First-principles data

- orthorhombic tridymite (SiO2) (C2221), [001], [100] shear strain component = +3.6%: HSE computed direct band gap 7.410 eV, strain-induced change in total energy 1.596 meV per atom, σ_shear 0.942 GPa [lab value: unstrained SiO2 (P42/mnm): optical gap = 8.75 eV (single crystal, 290 K, optical absorption threshold)]
- triclinic ordered Zn0.75Cd0.25GeAs1.5Sb0.5 (P1): r²SCAN computed direct band gap 0.214 eV
- wurtzite-stannite Cu2CdSiS4, biaxially strained by +0.75% in the (010) plane: HSE computed direct band gap 2.311 eV, strain-induced change in total energy 0.783 meV per atom, direction-averaged in-plane stress σip (positive for tension) 0.969 GPa [lab value: unstrained Cu2CdSiS4 (Pmn21): optical gap = 2.52 eV (at an unstated temperature, by diffuse reflectance spectroscopy)]
- monoclinic C8H4N2 (P21/c), 1.5 GPa: DD-RSH-CAM computed direct band gap 5.473 eV
- hexagonal CaCdOS (P63mc), +1.5% [0001] uniaxial strain: GGA-PBEsol computed direct band gap 1.585 eV
- orthorhombic tantalum molybdenum oxide (Ta2MoO8) (Cmm2): v2-sregTM computed direct band gap 1.697 eV
- AgAl2AsSe2 (I-4m2): GGA-PBEsol computed direct band gap 0.783 eV
- monoclinic AgHg2GaS2Se2 (Cm), lattice fixed to that of AgCd2GaS2Se2: r²SCAN computed direct band gap 0.183 eV
- rhombohedral sodium lutetium chloride (Na3LuCl6) (R-3): HSE computed direct band gap 6.873 eV
- monoclinic barium strontium lead oxide (Ba3Sr2PbO6) (C2): DD-RSH-CAM computed direct band gap 4.622 eV
- rhombohedral HgPbSeTe (R3m): GGA-PBEsol (remark: doubtful: the gap is so narrow that the bands may be crossed or inverted) computed direct band gap 0.377 eV
- rhombohedral CdGa4Sb4S (R3m), +1.6% [11-20] uniaxial strain: HSE computed direct band gap 0.672 eV, strain-induced change in total energy 1.779 meV per atom, uniaxial stress σ (positive in tension) 1.347 GPa